First-principles data

YC (C2/m) | rev-vdW-DF2 | volume: 17.8 Å³ per atom
G-phase MnAl12 | r²SCAN | volume: 15.9 Å³ per atom
Te2O5 (P2_1, monoclinic) | r2SCAN+rVV10 | volume: 13.8 Å³ per atom; vs measured: volume 13.85 Å³/atom (diffraction)
ThNiAl (P-62m, hexagonal) | r²SCAN | volume: 19.3 Å³ per atom
Sr2Ir3Ga9 (C2/c, monoclinic) | r²SCAN | volume: 17.6 Å³ per atom
Mg3Rh3Sn (R3m) | r²SCAN | volume: 17.2 Å³ per atom
SrBiO2I (Cmcm, orthorhombic) | rev-vdW-DF2 | volume: 23.0 Å³ per atom; vs measured: volume 22.80 Å³/atom (diffraction)
BaPtSi (P2_13, cubic) | r²SCAN | volume: 24.8 Å³ per atom
Ti2GeSi3 (Amm2, orthorhombic) | r²SCAN | volume: 14.7 Å³ per atom
CuAlSeS (Cc, monoclinic) | r2SCAN+rVV10 | volume: 19.7 Å³ per atom
AgCdInSe3 (I-42d, tetragonal) | r2SCAN+rVV10 | volume: 27.9 Å³ per atom
PbSe (Cmcm, orthorhombic) | r2SCAN+rVV10 | volume: 28.4 Å³ per atom; vs measured: PbSe (Fm-3m): volume 28.71 Å³/atom (diffraction)